Relaxed structures from a DFT study of Ga on Be's site in BeO (P63mc)

They can include metastable forms, forms that only their symmetry keeps from distorting, and reference structures, such as a clean host or a free molecule. Many lattices were held, and may come from another functional.

A supercell with the defect (35 Be, 1 Ga and 36 O atoms, charge -1), relaxed in r2SCAN:
72
Lattice="8.0785 0 0 4.0393 6.9962 0 0 0 8.7474" pbc="T T T"
Ga 8.082 1.554 0.121
O 4.041 3.885 1.645
O 2.69 1.546 1.658
O 5.393 1.546 1.658
O 6.743 3.885 1.658
O 9.418 3.885 1.658
O 5.392 6.226 1.658
O 8.08 6.218 1.652
O 10.769 6.226 1.659
Be 4.038 0.778 2.187
Be 2.683 3.106 2.178
Be 5.393 3.106 2.179
Be 6.731 5.443 2.187
Be 9.423 5.443 2.187
Be 4.038 5.453 2.178
Be 1.365 0.768 2.295
Be 6.711 0.767 2.296
Be 8.077 3.134 2.295
O 8.08 1.553 2.458
O 4.038 0.776 3.831
O 2.693 3.112 3.826
O 5.382 3.112 3.826
O 4.038 5.441 3.826
O 6.733 5.444 3.83
O 9.421 5.444 3.831
O 1.465 0.71 3.956
O 6.611 0.71 3.956
O 8.077 3.249 3.956
Be 8.08 1.554 4.145
Be 2.729 1.553 4.393
Be 5.353 1.553 4.394
Be 4.041 3.886 4.363
Be 6.717 3.916 4.394
Be 9.443 3.916 4.394
Be 5.405 6.188 4.393
Be 8.08 6.218 4.371
Be 10.755 6.188 4.394
O 2.732 1.58 6.009
O 5.35 1.58 6.009
O 8.081 1.553 6.023
O 4.041 3.885 6.021
O 6.692 3.904 6.009
O 9.469 3.905 6.009
O 5.383 6.172 6.009
O 8.08 6.218 6.032
O 10.778 6.172 6.009
Be 1.368 0.765 6.461
Be 6.708 0.766 6.461
Be 8.077 3.138 6.461
Be 4.038 0.787 6.574
Be 2.698 3.114 6.557
Be 5.378 3.114 6.557
Be 4.038 5.436 6.557
Be 6.724 5.439 6.574
Be 9.431 5.439 6.574
O 1.557 0.657 8.033
O 6.52 0.657 8.034
O 8.077 3.355 8.033
O 4.038 0.783 8.226
O 2.692 3.111 8.213
O 5.384 3.111 8.213
O 4.038 5.443 8.213
O 6.727 5.441 8.226
O 9.427 5.441 8.226
Be 2.707 1.535 8.73
Be 5.376 1.535 8.73
Be 4.041 3.886 8.745
Be 6.744 3.905 8.73
Be 9.416 3.905 8.73
Be 5.41 6.217 8.73
Be 8.08 6.218 8.744
Be 10.751 6.217 8.73

A supercell with the defect (95 Be, 1 Ga and 96 O atoms, charge -1), relaxed in r2SCAN:
192
Lattice="10.7714 0 0 5.3857 9.3283 0 0 0 13.1211" pbc="T T T"
Be 5.386 1.556 0.004
Be 8.077 6.218 0.004
Be 13.466 6.218 0.004
Ga 10.772 1.555 0.126
O 2.693 1.546 1.661
O 8.078 1.546 1.661
O 5.386 1.558 1.658
O 4.036 3.885 1.653
O 6.736 3.885 1.653
O 9.432 3.891 1.662
O 12.111 3.891 1.661
O 5.386 6.223 1.653
O 8.076 6.217 1.658
O 10.771 6.22 1.655
O 13.467 6.217 1.658
O 6.739 8.555 1.662
O 9.426 8.55 1.655
O 12.116 8.55 1.655
O 14.803 8.555 1.661
Be 4.041 0.779 2.194
Be 6.731 0.779 2.194
Be 2.68 3.102 2.19
Be 5.386 3.11 2.186
Be 8.092 3.102 2.191
Be 4.04 5.442 2.186
Be 6.732 5.442 2.187
Be 9.423 5.442 2.194
Be 12.12 5.443 2.194
Be 5.386 7.79 2.191
Be 8.078 7.772 2.194
Be 10.772 7.774 2.188
Be 13.465 7.772 2.194
Be 1.373 0.763 2.304
Be 9.399 0.763 2.303
Be 10.772 3.14 2.304
O 10.771 1.555 2.449
O 4.062 0.777 3.847
O 6.71 0.777 3.847
O 5.386 3.112 3.839
O 4.042 5.441 3.839
O 6.73 5.441 3.839
O 9.414 5.462 3.847
O 12.129 5.462 3.847
O 8.091 7.755 3.847
O 10.772 7.774 3.841
O 13.453 7.755 3.847
O 2.691 3.109 3.852
O 8.081 3.108 3.852
O 5.386 7.777 3.852
O 1.473 0.705 3.962
O 9.299 0.705 3.962
O 10.772 3.256 3.962
Be 10.771 1.554 4.151
Be 2.726 1.548 4.418
Be 8.045 1.547 4.418
Be 5.386 1.554 4.376
Be 4.039 3.886 4.371
Be 6.733 3.886 4.371
Be 9.415 3.919 4.418
Be 12.128 3.919 4.418
Be 5.386 6.22 4.371
Be 8.079 6.219 4.376
Be 10.771 6.222 4.374
Be 13.464 6.219 4.376
Be 6.755 8.526 4.418
Be 9.427 8.549 4.374
Be 12.115 8.549 4.375
Be 14.788 8.526 4.418
O 5.385 1.557 6.03
O 10.771 1.554 6.027
O 4.046 3.891 6.024
O 6.725 3.891 6.024
O 5.386 6.211 6.024
O 8.076 6.217 6.03
O 10.771 6.221 6.028
O 13.466 6.217 6.03
O 9.427 8.55 6.028
O 12.116 8.55 6.028
O 2.714 1.564 6.057
O 8.057 1.564 6.057
O 9.406 3.9 6.057
O 12.137 3.9 6.057
O 6.734 8.527 6.057
O 14.808 8.527 6.057
Be 1.332 0.786 6.536
Be 9.44 0.786 6.536
Be 10.772 3.092 6.536
Be 4.045 0.777 6.567
Be 6.726 0.777 6.567
Be 2.704 3.116 6.567
Be 5.386 3.111 6.559
Be 8.068 3.116 6.567
Be 4.041 5.441 6.558
Be 6.731 5.441 6.558
Be 9.423 5.447 6.567
Be 12.12 5.447 6.567
Be 5.386 7.762 6.567
Be 8.083 7.769 6.567
Be 10.772 7.774 6.561
Be 13.461 7.769 6.567
O 1.349 0.776 8.206
O 4.049 0.771 8.209
O 6.723 0.771 8.209
O 9.423 0.776 8.206
O 2.706 3.117 8.203
O 5.386 3.11 8.211
O 8.066 3.117 8.203
O 10.772 3.113 8.206
O 4.04 5.442 8.211
O 6.732 5.442 8.211
O 9.426 5.453 8.209
O 12.117 5.454 8.209
O 5.386 7.759 8.202
O 8.089 7.769 8.209
O 10.772 7.774 8.215
O 13.454 7.769 8.209
Be 2.702 1.559 8.72
Be 5.386 1.554 8.748
Be 8.069 1.559 8.72
Be 10.771 1.555 8.732
Be 4.042 3.888 8.747
Be 6.729 3.888 8.747
Be 9.416 3.892 8.72
Be 12.126 3.892 8.72
Be 5.386 6.215 8.747
Be 8.079 6.219 8.747
Be 10.771 6.22 8.749
Be 13.464 6.219 8.748
Be 6.733 8.541 8.72
Be 9.426 8.55 8.749
Be 12.116 8.55 8.749
Be 14.81 8.541 8.72
O 2.721 1.57 10.348
O 8.05 1.57 10.348
O 9.397 3.903 10.348
O 12.145 3.903 10.348
O 6.733 8.519 10.348
O 14.81 8.519 10.348
O 5.385 1.558 10.393
O 10.771 1.554 10.395
O 4.046 3.891 10.397
O 6.725 3.891 10.397
O 5.385 6.211 10.397
O 8.075 6.217 10.393
O 10.771 6.219 10.401
O 13.467 6.217 10.393
O 9.425 8.551 10.401
O 12.117 8.551 10.401
Be 1.394 0.75 10.853
Be 4.043 0.782 10.932
Be 6.729 0.782 10.932
Be 9.378 0.75 10.853
Be 2.694 3.11 10.913
Be 5.386 3.111 10.934
Be 8.078 3.11 10.913
Be 10.772 3.164 10.853
Be 4.041 5.441 10.934
Be 6.731 5.441 10.934
Be 9.419 5.443 10.932
Be 12.124 5.443 10.932
Be 5.386 7.773 10.913
Be 8.076 7.768 10.932
Be 10.772 7.774 10.938
Be 13.467 7.768 10.932
O 1.589 0.637 12.409
O 9.185 0.638 12.409
O 10.771 3.389 12.409
O 4.08 0.779 12.586
O 6.692 0.779 12.586
O 2.691 3.109 12.573
O 5.386 3.114 12.587
O 8.081 3.108 12.573
O 4.043 5.44 12.587
O 6.729 5.44 12.587
O 9.403 5.476 12.586
O 12.14 5.476 12.586
O 8.097 7.738 12.586
O 13.446 7.738 12.586
O 5.386 7.776 12.573
O 10.772 7.774 12.587
Be 2.724 1.534 13.104
Be 8.048 1.534 13.104
Be 4.036 3.885 13.119
Be 6.736 3.885 13.119
Be 9.427 3.923 13.104
Be 12.115 3.924 13.104
Be 5.386 6.223 13.119
Be 10.771 6.223 13.117
Be 6.765 8.535 13.104
Be 9.429 8.548 13.117
Be 12.114 8.548 13.117
Be 14.777 8.535 13.104

A supercell with the defect (35 Be, 1 Ga and 36 O atoms, charge -1), relaxed in HSE06 with r2SCAN's correction to the forces for the k-mesh:
72
Lattice="8.0527 0 0 4.0263 6.9738 0 0 0 8.7199" pbc="T T T"
Ga 8.055 1.549 0.125
O 4.028 3.873 1.64
O 8.055 6.198 1.647
O 2.682 1.541 1.653
O 5.375 1.541 1.653
O 6.721 3.873 1.653
O 9.388 3.873 1.653
O 5.375 6.205 1.653
O 10.734 6.205 1.653
Be 4.025 0.775 2.18
Be 2.674 3.096 2.171
Be 5.376 3.096 2.171
Be 4.025 5.436 2.172
Be 6.71 5.426 2.18
Be 9.393 5.426 2.18
Be 1.362 0.764 2.289
Be 6.688 0.764 2.29
Be 8.051 3.125 2.289
O 8.054 1.548 2.458
O 4.025 0.774 3.818
O 2.685 3.102 3.814
O 5.365 3.102 3.814
O 4.025 5.423 3.814
O 6.711 5.427 3.818
O 9.391 5.427 3.818
O 1.461 0.707 3.943
O 6.589 0.707 3.944
O 8.051 3.24 3.944
Be 8.054 1.549 4.134
Be 4.028 3.873 4.35
Be 2.721 1.549 4.379
Be 5.334 1.549 4.379
Be 6.694 3.904 4.379
Be 9.415 3.904 4.379
Be 5.387 6.167 4.379
Be 8.054 6.198 4.358
Be 10.721 6.167 4.379
O 8.055 1.548 5.999
O 2.724 1.575 5.99
O 5.333 1.575 5.991
O 4.028 3.873 6.002
O 6.671 3.892 5.99
O 9.438 3.892 5.99
O 5.366 6.152 5.99
O 8.055 6.198 6.013
O 10.743 6.152 5.99
Be 1.365 0.762 6.436
Be 6.686 0.763 6.437
Be 8.052 3.128 6.436
Be 2.69 3.104 6.538
Be 5.361 3.104 6.538
Be 4.025 5.418 6.538
Be 4.025 0.784 6.554
Be 6.703 5.421 6.554
Be 9.4 5.422 6.554
O 1.548 0.657 8.007
O 6.503 0.657 8.007
O 8.051 3.34 8.007
O 4.025 0.781 8.2
O 2.683 3.101 8.188
O 5.366 3.101 8.188
O 4.025 5.425 8.188
O 6.706 5.424 8.2
O 9.397 5.424 8.2
Be 2.697 1.531 8.704
Be 5.359 1.531 8.704
Be 4.028 3.873 8.718
Be 6.722 3.892 8.704
Be 9.386 3.892 8.704
Be 5.391 6.197 8.704
Be 8.054 6.198 8.717
Be 10.717 6.197 8.704

A supercell with the defect (35 Be, 1 Ga and 36 O atoms, charge -1), relaxed in PBEsol with r2SCAN's correction to the forces for the k-mesh:
72
Lattice="8.0834 0 0 4.0417 7.0004 0 0 0 8.7516" pbc="T T T"
Ga 8.085 1.556 0.141
O 4.044 3.888 1.647
O 2.692 1.547 1.659
O 5.395 1.547 1.658
O 6.747 3.888 1.659
O 9.424 3.888 1.659
O 5.395 6.229 1.659
O 8.085 6.221 1.653
O 10.776 6.229 1.659
Be 4.041 0.778 2.187
Be 2.685 3.108 2.179
Be 5.396 3.108 2.179
Be 6.736 5.447 2.187
Be 9.428 5.447 2.187
Be 4.04 5.456 2.179
Be 1.371 0.765 2.296
Be 6.71 0.765 2.296
Be 8.082 3.141 2.296
O 8.086 1.554 2.449
O 4.04 0.776 3.831
O 2.695 3.114 3.827
O 5.385 3.114 3.827
O 4.04 5.444 3.828
O 6.737 5.448 3.831
O 9.427 5.448 3.831
O 1.463 0.712 3.955
O 6.617 0.712 3.955
O 8.082 3.249 3.955
Be 8.085 1.554 4.164
Be 2.732 1.556 4.394
Be 5.354 1.557 4.394
Be 4.043 3.888 4.367
Be 6.718 3.918 4.394
Be 9.452 3.918 4.394
Be 5.407 6.189 4.394
Be 8.085 6.221 4.375
Be 10.763 6.189 4.394
O 2.734 1.581 6.012
O 5.354 1.581 6.012
O 8.086 1.554 6.01
O 4.044 3.888 6.024
O 6.696 3.906 6.011
O 9.475 3.907 6.011
O 5.387 6.175 6.012
O 8.086 6.221 6.035
O 10.785 6.175 6.012
Be 1.369 0.766 6.46
Be 6.712 0.766 6.46
Be 8.082 3.14 6.46
Be 4.04 0.787 6.581
Be 2.699 3.116 6.563
Be 5.381 3.116 6.563
Be 4.041 5.439 6.563
Be 6.729 5.442 6.58
Be 9.436 5.443 6.58
O 1.556 0.658 8.036
O 6.523 0.657 8.036
O 8.082 3.36 8.035
O 4.04 0.785 8.231
O 2.694 3.114 8.218
O 5.386 3.114 8.218
O 4.04 5.445 8.218
O 6.73 5.444 8.231
O 9.434 5.444 8.231
Be 2.706 1.538 8.737
Be 5.381 1.538 8.737
Be 4.043 3.888 8.75
Be 6.747 3.904 8.737
Be 9.423 3.904 8.737
Be 5.409 6.221 8.737
Be 8.085 6.221 8.747
Be 10.761 6.221 8.737
